Calculated properties

Calculations on hexagonal Hf3Zr3PdSb2 (space group P-62m) (+1.5% biaxial strain parallel to (0001)) with DFT (r2SCAN) yield a cell volume per atom of 22 Å³ per atom.
With PET-MAD-S 1.6 (machine-learned potential), we obtain for orthorhombic Hf2ZrN (space group Cmmm) a cell volume per atom of 18 Å³ per atom.
With DFT (PBEsol), we obtain for monoclinic Sn4GeSiC2 (space group Pm) a cell volume per atom of 22 Å³ per atom.
Calculations on MgBi (space group P63/mmc) with PET-MAD-S 1.6 (machine-learned potential) yield a cell volume per atom of 28 Å³ per atom.
With TPSS, we obtain for LaLuAl2O6 (space group P4/mmm) (at 6 GPa) a cell volume per atom of 10 Å³ per atom.
With vdW-DF3-opt1, we obtain for tetragonal Ag2CuSn2 (space group I4mm) a cell volume per atom of 19 Å³ per atom.
Calculations on tetragonal Y2Co3RuGe4 (space group P-4m2) with PET-OMat-S (machine-learned potential) yield a cell volume per atom of 16 Å³ per atom.
With DFT (PBEsol), we obtain for hexagonal CrCoGe (space group P63/mmc) a cell volume per atom of 12 Å³ per atom. Experiment gives CrCoGe (P63/mmc) a volume of 12.43 Å³/atom (300 K, diffraction).
With DFT (PBEsol), we obtain for monoclinic FeSeO (space group P21/c) (pressure: 10 GPa) a cell volume per atom of 11 Å³ per atom.
Calculations on WSi2C3 (space group P3m1) (at 6 GPa) with DFT (PBEsol) yield a cell volume per atom of 11 Å³ per atom.
With DFT (PBEsol), we obtain for tetragonal CrFeNi6 (space group P4/mmm) a cell volume per atom of 11 Å³ per atom.
With PET-OMat-S (machine-learned potential), we obtain for Sc3CoZn2 (space group P4/mmm) a cell volume per atom of 18 Å³ per atom.
With BEEF-vdW, we obtain for Pb6CdSnSe8 (space group P2/m) (-1.5% uniaxial strain along [100]) a cell volume per atom of 30 Å³ per atom.
With PET-OMAD-S (machine-learned potential), we obtain for AlB2P2Sb (space group P3m1) a cell volume per atom of 17 Å³ per atom.
Calculations on tetragonal HfTiNbPb (space group P4mm) with PET-MAD-S 1.6 (machine-learned potential) yield a cell volume per atom of 20 Å³ per atom.
With DFT (PBEsol), we obtain for rhombohedral Mg2Hg2SSe3 (space group R3m) (-0.75% uniaxial strain parallel to [1-100]) a cell volume per atom of 27 Å³ per atom.